First-principles data

According to r²SCAN, delafossite copper scandium oxide (R$\bar{3}$m, #166) (temperature: 300) has a fractional four-phonon contribution to the inverse lifetime of heat-carrying phonons at 300 K from Boltzmann transport theory at the r2SCAN level of 18 %, a r2SCAN BTE mean free path Λ$_{50}$ at 50% thermal conductivity accumulation at 300 K of 88.7 nm and an increase in κ$_{L}$ from natural abundance to isotopically pure at 300 K in r2SCAN of 2.0 %.
According to r2SCAN, from the optical spectrum, BiGeTe (P4/nmm, #129) (wavelength: 250, thickness: 10) has a free-carrier plasma frequency ω$_{p}$ of 4.34 eV.
At the r2SCAN+rVV10 level, K$_{4}$Sr$_{2}$As$_{2}$O (I4/mmm, #139) shows a formation energy from the elements of -1.17 eV atom⁻¹.
According to r²SCAN, Ca2Pt2Be (Immm) has a net spin moment of 0.00 Bohr magnetons per atom.
According to r2SCAN+rVV10, Pb(N$_{3}$)Cl (P2$_{1}$/m, #11) (remark: without LO-TO splitting) has a top zone-centre optical mode of 2097 cm-1.
At the r²SCAN level, MoCrB$_{2}$ (I$\bar{4}$m2, #119) shows a ρ$_{calc}$ of 7.45 g/cm³, a ΔE vs. competing phases of 16 meV atom⁻¹, a cohesive energy per atom of 5.83 eV atom⁻¹ and a N(E$_{F}$) of 0.30 per eV per atom.
At the r2SCAN+rVV10 level, arsenic pentoxide (As$_{2}$O$_{5}$) (P2$_{1}$2$_{1}$2$_{1}$, #19) shows an average volume per atom of 12.1 Å³ per atom. Experimentally, it has a volume of 12.07 Å³/atom (diffraction).
At the HSE06 level, Sr$_{2}$BeSb$_{2}$ (Ibam, #72) shows a calculated E$_{g}$ of 0.83 eV.